C8H5NO8U (C2/c): calculated and measured properties

Volume: calculated: r2SCAN+rVV10 11.06 Å³/atom | expt.: 11.72 Å³/atom (298 K, diffraction)